Simulation summary

crystal & symmetry & system & experiment & method & average volume per atom [Å3/atom] \\
\hline
NiCu & Cmmm & - & - & WC & 11 \\
RbCa4AsO3 & P-6m2 & under uniaxial strain of +1.6% in the [0001] direction & - & DFT-PBE & 25 \\
PbCdTe2 & R-3m & - & - & DFT-PBEsol & 30 \\
4H-zinc sulfide & - & - & volume = 19.81 Å³/atom (4-layer polytype, diffraction) & DFT-PBE & 21 \\
Ca2TiSnO6 & Pmm2 & - & - & SevenNet-l3i5 (machine-learned potential) & 13 \\
CuFeV4O12 & P-1 & - & - & DFT (LDA) & 12 \\
GeBi2Te4 & R3m & -3% biaxial strain in the (0001) plane & unstrained GeBi2Te4 (R-3m): volume = 29.61 Å³/atom (diffraction) & rVV10 & 33 \\
TiTaMo & Imma & - & - & DFT-PBEsol & 16 \\
ZrTi2TaSi8 & Pmm2 & - & - & DFT (LDA) & 14 \\
Sn2Sb2Te5 & R3m & -1% (0001) biaxial strain & - & r²SCAN+rVV10 & 33 \\
CuCrS2 & P-3m1 & - & CuCrS2 (R3m): volume = 16.35 Å³/atom (300 K, diffraction) & DFT-PBE & 15 \\
cubic perovskite cesium lead bromide & - & - & volume = 40.45 Å³/atom (diffraction) & DFT-r2SCAN & 42 \\
Y3Pd4 & R-3 & - & - & DFT-r2SCAN & 21 \\
AgLiTa2S6 & Cmmm & at 6 GPa & - & PET-OMAD-S (machine-learned potential) & 18 \\
TiSi2O6 & C222 & +1% (001) biaxial strain & - & DFT-PBEsol & 16 \\
tetragonal BaTiO3 & P4mm & +2% uniaxial strain along [100] & unstrained BaTiO3 (P4mm): volume = 12.86 Å³/atom (diffraction) & DFT-PBEsol & 13 \\
TaNbCo6 & P4/mmm & under uniaxial strain of +2.4% in the [001] direction & - & DFT-PBE & 12 \\
Al2PSb & R3m & -0.5% (0001) biaxial strain & - & DFT-PBE & 25 \\
W2MoO9 & P4/mmm & at 6 GPa & - & DFT-PBE & 14 \\
LuAu2B2C & I4/mmm & - & - & DFT-PBEsol & 13 \\
Ta3Zn & Pmm2 & - & - & MACE-MPA-0 (machine-learned potential) & 17 \\
B31 nickel monosilicide & - & - & volume = 12.09 Å³/atom (diffraction) & SevenNet-l3i5 (machine-learned potential) & 12 \\
Hf2ZrNb2N5 & R3m & - & - & DFT-PBEsol & 11 \\
InGaSb2 & Ima2 & - & - & PET-OMAD-S+D3(BJ) (machine-learned potential) & 30 \\